DFT results

HSEsol run on hafnium oxide (HfO₂) (Pbca, no. 61) finished: calculated energy band gap = 5.96 eV; vs measured: HfO2 (phase not stated): band gap 6.0 eV (gate dielectric)
DFT (LDA) run on CuAu-I GaAlAs₂, -0.5% biaxial strain in the (001) plane finished: calculated energy band gap = 1.02 eV
DFT-r2SCAN run on Pt2Si (I4/mmm), -1% biaxial strain in the (001) plane finished: calculated energy band gap = 0.00 eV
DFT-PBE run on HfVO4 (P21), spins alternating (010) planes (remark: doubtful: the gap is so narrow that the bands may be crossed or inverted) finished: calculated energy band gap = 0.09 eV
DFT-PBEsol run on Ba₂CaTi₃O₉ (Cmmm, no. 65) finished: calculated energy band gap = 1.81 eV
GFN1-xTB (tight binding) run on TaNbW₂S₈ (P1, no. 1), -1% biaxial strain in the (100) plane finished: calculated energy band gap = 0.00 eV
DFT-PBE run on K₂TaNbO₆ (P4/mmm, no. 123), +2.4% uniaxial strain along [001], other dimensions held finished: calculated energy band gap = 1.50 eV; vs measured: unstrained KTa0.5Nb0.5O3 (alloy): band gap 3.6 eV
HSE06@PBE run on cubic zinc sulfide, +1% biaxial strain in the (001) plane finished: calculated energy band gap = 3.31 eV; vs measured: unstrained ZnS (zincblende, F-43m): band gap 3.68 eV (300 K)
WC run on LaB6 (Pm-3m), on the lattice of YB6 finished: calculated energy band gap = 0.00 eV
vdW-DF-cx run on In4Al2N3P3 (Cm), +6.75% shear strain between [010] and [100] finished: calculated energy band gap = 0.00 eV
DFT-PBE run on SrPbHf₂O₆ (Amm2, no. 38) finished: calculated energy band gap = 3.45 eV
HSE06@PBE run on ZnGeBr₆, nanosheet finished: calculated energy band gap = 2.62 eV
DFT (LDA) run on Zn₄SnGeSi₂N₈ (P1, no. 1), -3% biaxial strain in the (001) plane, other dimensions held finished: calculated energy band gap = 2.56 eV
PW91 run on MgTiN₂ (P3m1, no. 156), at 12 GPa finished: calculated energy band gap = 0.40 eV
DFT-r2SCAN run on RuCoSi₄ (R3̄m, no. 166), at 10 GPa finished: calculated energy band gap = 0.00 eV
HSE06@PBE run on In2GaP3 (P3m1) finished: calculated energy band gap = 1.11 eV
DFT (LDA) run on ScAlN₂ (I4₁/amd, no. 141) finished: calculated energy band gap = 0.77 eV
DFT-PBE run on La2MnAlO6 (P4/mmm), at 2.5 GPa finished: calculated energy band gap = 0.00 eV
DFT-HSE06 run on Nb6AsP5 (C2), +1% uniaxial strain along [100] finished: calculated energy band gap = 0.00 eV
DFT (LDA) run on omeiite (OsAs₂) (Pnnm, no. 58) finished: calculated energy band gap = 0.65 eV; vs measured: band gap 0.9 eV (powder, 300 K, optical reflectance)
DFT-r2SCAN run on WMoGeSi₃ (P4mm, no. 99), -1% biaxial strain in the (001) plane finished: calculated energy band gap = 0.00 eV
DFT-HSE06 run on ZrTi₂O₆ (C2, no. 5) finished: calculated energy band gap = 5.39 eV
DFT (LDA) run on GeSi₁₅ (Amm2, no. 38), -1.6% biaxial strain in the (010) plane finished: calculated energy band gap = 0.27 eV
DFT (LDA) run on cesium iodide (CsI) (Fm3̄m, no. 225) finished: calculated energy band gap = 3.82 eV; vs measured: CsI (B2 (CsCl-type), Pm-3m): band gap 6.3 eV